Simulation summary

At the r2SCAN level, a (100)-oriented surface of anhydrite (CaSO4) (10.5 Å thick layer) shows a valence band maximum below the vacuum level of 7.76 eV.
According to PBE+D3(BJ), a neutral hydrogen interstitial defect in hexagonal ordered W0.5Mo0.5Te2 (space group P-6m2) (simulation box of 24 atoms) (remark: doubtful) has a net spin magnetization integrated over the cell of 0.131 Bohr magnetons and a maximum spin magnetic moment on a single atom of 0.032 Bohr magnetons.
According to PBEsol, monoclinic In2B3AlAs6 (space group Cm) has an average distance from B to its 4 nearest neighbors of 2.159 Å.
According to SevenNet-l3i5 (machine-learned potential), the (11-20) surface of wurtzite GaAs (space group P63mc) (12.2 Å film) has a surface formation energy of 0.49 J m⁻². Measurements on GaAs (F-43m) find a surface energy of 0.87 J/m² ((110) face, fracture energy, fracture experiments).
According to r2SCAN, a neutral oxygen vacancy (site 2 of 4) in orthorhombic ZrSiO4 (space group Imm2) (36-site supercell, all Δμ = 0 relative to the elemental phases) (remark: doubtful: it includes the strain energy of another functional's geometry) has a formation energy E_f of 5.68 eV.
According to MACE-MPA-0 (machine-learned potential), monoclinic Sc2AlInO6 (space group Cm) has a V/N of 12.5 Å3/atom.
According to PBEsol, an antimony dopant on a sulfur site (next to 2 Sn and 1 Zr) in rhombohedral ZrSn3S8 (space group R-3m) (doped with 3.12% antimony) has an a-axis lattice constant of 7.356 Å, a c of 17.97 Å, an average of the 3 shortest interatomic distances from the doping site of 2.999 Å and a lattice volume change on a per-atom basis of 0.780 %.
At the PET-MAD-S 1.6 (machine-learned potential) level, the (001) surface of rock-salt MgSe (space group Fm-3m) (13.6 Å film) shows a surface formation energy of 0.42 J m⁻².
According to optB88-vdW, a (010)-oriented surface of orthorhombic IrCu2Al3 (space group Cmmm) (6.3 Å thick layer) has a work function Φ of 4.69 eV.
According to PBEsol, the (001) surface of FeB-type HfSi (space group Pnma) (12.9 Å film) has a work function Φ of 4.13 eV.
At the PBEsol level, Cs2PdCl6 (space group Fm-3m) shows a static dielectric constant κ of 6.0.
At the r2SCAN level, a (110)-oriented surface of tetragonal TiCoNiAl (space group P4mm) (8.3 Å thick layer) shows an average DOS within approximately ±0.2 eV of the Fermi level of 0.683 states/eV per atom.
At the PBEsol+D3(BJ) level, a two-dimensional (2D) nanosheet of monoclinic SnSSe (space group Cm) (number of layers: 2) shows a calculated band gap of 0.76 eV. As measured, SnSSe (alloy, P-3m1) has a band gap of 1.59 eV (nanostructure, diffuse reflectance).
At the HSE06@PBE level, a (100)-oriented surface of orthorhombic GaB2N3 (space group Imm2) (4.1 Å thick layer) shows an EA of 4.26 eV.
At the HSE06@PBE level, cubic perovskite CsCdCl3 shows a calculated band gap of 2.91 eV. As measured, CsCdCl3 (P63/mmc) has an optical gap of 4.75 eV (optical absorption).
According to r2SCAN, orthorhombic ordered ThSi0.5Ge0.5 (space group Pmc2_1) has an a-axis lattice constant of 4.275 Å, a b of 5.944 Å and a c of 7.917 Å.
At the LDA level, a (110)-oriented surface of chalcopyrite MgSiN2 (space group I-42d) (6.5 Å thick layer) shows a valence band maximum below the vacuum level of 5.37 eV.
At the LDA level, a (100)-oriented surface of monoclinic InGaO3 (12.7 Å thick layer) (remark: doubtful: it includes the strain energy of another functional's geometry) shows a surface formation energy of 0.72 J m⁻².
According to PBEsol, neutral silver on the chromium site in cubic AgInCr4Se8 (space group F-43m) (simulation box of 28 atoms) (remark: doubtful) has an average DOS within approximately ±0.4 eV of the Fermi level of 0.263 states/eV per atom and a spin polarization near EF of 48.65 %.
At the LAK level, cubic RuGe (space group Pm-3m) shows a calculated HOMO-LUMO gap of 0.000 eV.
According to PBEsol, Hf3SiO8 (space group Cmmm) has a V/N of 11.2 Å3/atom.
According to PBEsol, a (100)-oriented surface of tetragonal SrAl4 (space group I4/mmm) (11.0 Å thick layer) has an average DOS within approximately ±0.2 eV of the Fermi level of 0.389 states/eV per atom.
According to PBEsol, a (11-20)-oriented surface of trigonal Cd2HgSeTe2 (space group P3m1) (9.0 Å thick layer) has a surface formation energy of 0.22 J m⁻².
At the TPSS level, orthorhombic Sn2SiGeO8 (space group Imm2) (remark: doubtful: it includes the strain energy of another functional's geometry) shows an E_f of -1.89 eV per atom.
According to PET-OMat-S (machine-learned potential), a (010)-oriented surface of orthorhombic InSe (space group Pnnm) (22.1 Å thick layer) has a surface formation energy of 0.54 J m⁻².
According to PBEsol, a neutral N vacancy (site 6 of 6) in In5AlN6 (space group P3m1) (36-atom cell) has a largest displacement of a host atom of 0.173 Å.
According to r2SCAN+rVV10, stannite Cu2CdGeSe4 (space group I-42m) has a calculated max. energy gap near EF of 0.216 eV and a calculated HOMO-LUMO gap of 0.143 eV. When it is measured, the band gap is 1.2 eV (tetragonal stannite, single crystal, 300 K, optical absorption).
At the PBE+D3(BJ) level, 3R-WS2 (space group R3m) shows an E_f of -0.96 eV per atom. In experiments on WS2 (C7, P63/mmc), the formation enthalpy is -259.4 kJ/mol (298.15 K).
At the r2SCAN level, a neutral aluminum vacancy in trigonal Ga2AlAs3 (space group P3m1) (54-site supercell, all Δμ = 0 relative to the elemental phases) (remark: doubtful: it includes the strain energy of another functional's geometry) shows a formation energy E_f of 4.51 eV.
At the PBE+D3(BJ) level, a two-dimensional (2D) nanosheet of hexagonal BiVC2 (space group P6_3mc) (number of layers: 3) shows an average nearest-neighbor distance ⟨dNN⟩ of 2.023 Å, a distance between the outermost atomic planes of 17.16 Å and an average layer-to-layer distance of 6.853 Å.
According to PBE+D3(BJ), a phosphorus dopant on a sulfur site in trigonal PtS2 (space group P-3m1) (-0.8% (0001) epitaxial strain, dopant fraction 1/18) (remark: doubtful) has a net spin magnetization integrated over the cell of 0.443 Bohr magnetons and a maximum spin magnetic moment on a single atom of 0.065 Bohr magnetons.
According to r2SCAN, a chlorine dopant on a selenium site (next to 3 Nb) in hexagonal NbWSe4 (space group P-6m2) (1 out of 16) has an average DOS within approximately ±0.4 eV of the Fermi level of 0.290 states/eV per atom.